{"formula": "Ni6Mn5Fe", "sg": "C2/m", "xc": "DFT (PBEsol)", "remark": "doubtful", "volume [Å³ per atom]": 10.7}
{"formula": "Mg4YPt5", "sg": "P4/mmm", "xc": "DFT (r2SCAN)", "volume [Å³ per atom]": 16.8}
{"formula": "SrPdAg", "sg": "Imma", "xc": "hybrid DFT (HSE06)", "volume [Å³ per atom]": 22.3}
{"formula": "ordered Si0.5Ge0.5", "sg": "Fmmm", "xc": "DFT-LDA", "volume [Å³ per atom]": 22.1}
{"formula": "BaMg5Au2", "sg": "Immm", "xc": "DFT (r2SCAN)", "volume [Å³ per atom]": 24.6}
{"formula": "Ra2LaOsO6", "sg": "Fm-3m", "xc": "DFT (PBEsol)", "remark": "not the ground state", "volume [Å³ per atom]": 15.9}
{"formula": "LaPdZnGe2", "sg": "I-4m2", "xc": "DFT (r2SCAN)", "volume [Å³ per atom]": 19.3}
{"formula": "Fe4GaSn2Ge", "sg": "I4mm", "xc": "DFT (PBEsol)", "volume [Å³ per atom]": 13.1}
{"formula": "RhAl", "sg": "P213", "xc": "DFT (PBEsol)", "volume [Å³ per atom]": 13.6}
{"formula": "RbSb", "sg": "P2_12_12_1", "experiment": "volume = 42.17 Å³/atom (diffraction)", "xc": "hybrid DFT (HSE06)", "volume [Å³ per atom]": 43.8}
{"formula": "TiTaMoAl", "sg": "P4mm", "xc": "DFT (r2SCAN)", "volume [Å³ per atom]": 16.4}
{"formula": "NbPtAg3Pd", "sg": "Pm", "xc": "DFT (r2SCAN)", "volume [Å³ per atom]": 16.5}
{"formula": "Hf3TiW4As8", "sg": "Cm", "xc": "DFT (r2SCAN)", "volume [Å³ per atom]": 17.7}
{"formula": "Nb2BAs", "sg": "P6_3/mmc", "xc": "DFT (r2SCAN)", "volume [Å³ per atom]": 14.9}
{"formula": "Hf3S2Se2Te2", "sg": "C2", "xc": "r2SCAN+D3(BJ)", "volume [Å³ per atom]": 26.8}
{"formula": "AlB2-type BaGa2", "xc": "hybrid DFT (HSE06)", "volume [Å³ per atom]": 29.3}
{"formula": "Li2MgZrSeS3", "sg": "Pm", "xc": "DFT (PBEsol)", "volume [Å³ per atom]": 18.0}
{"formula": "Sm2Mo2C3", "sg": "C2/m", "xc": "PET-OMat-S (machine-learned potential)", "volume [Å³ per atom]": 15.7}
{"formula": "PbSnTe2", "sg": "P4/mmm", "xc": "DFT (r2SCAN)", "volume [Å³ per atom]": 33.6}
{"formula": "Cs2HOCl", "sg": "P2_1/m", "xc": "WC", "volume [Å³ per atom]": 27.3}
{"formula": "Ag4Al3", "sg": "R-3m", "xc": "PET-OMat-S (machine-learned potential)", "volume [Å³ per atom]": 17.2}
{"formula": "CaPdPtAu4", "sg": "I-4m2", "xc": "hybrid DFT (HSE06)", "volume [Å³ per atom]": 18.7}
{"formula": "stannite Zn2CuGaS4", "experiment": "volume = 19.03 Å³/atom (299 K, diffraction)", "xc": "PET-MAD-S 1.6+D3(BJ) (machine-learned potential)", "volume [Å³ per atom]": 18.8}
{"formula": "LaPdGe2", "sg": "Cmcm", "xc": "DFT (r2SCAN)", "volume [Å³ per atom]": 21.2}